Simulation summary

| Crystal | Symmetry | System | Method | Calculated band gap [eV] | expt. |
|---|---|---|---|---|---|
| Ga4AsP3 | P-43m | - | r2SCAN | 1.58 | GaP0.75As0.25 (alloy, F-43m): band gap 2.12 eV (300 K, indirect, single-crystal epitaxial film, optical measurement) |
| Pb3Si2 | R-3m | keeping the Sn3Si2 lattice | TM | 0.00 | - |
| CaMgZnAl | F-43m | at 4.5 GPa | LAK | 0.00 | - |
| epsilon-In2S3 | - | - | DD-r2SCANH | 1.79 | In2S3 (I41/amd): band gap 2.12 eV (powder, optical characterisation) |
| TiSi2Se6 | P-31m | - | HISS | 0.00 | - |
| Ag2BC2 | I4/mmm | keeping the Mg2BC2 lattice | optB86b-vdW | 0.00 | - |
| NaTaN2 | R-3m | - | GW (G₀W₀@PBE) | 1.99 | - |
| Hf2PdSi2 | Immm | at 4.5 GPa | r2SCAN | 0.00 | - |
| InBiO4 | P2/c | - | LDA | 0.00 | - |
| CdNiOS | P4/nmm | - | v2-sregTM | 0.00 | - |
| AlVO4 | F-43m | +1% biaxial strain in the (001) plane | DD-RSH-CAM | 8.15 | - |
| Sr8RuIr3 | Pm-3m | +1% strain applied along the [111] axis | HISS | 0.00 | - |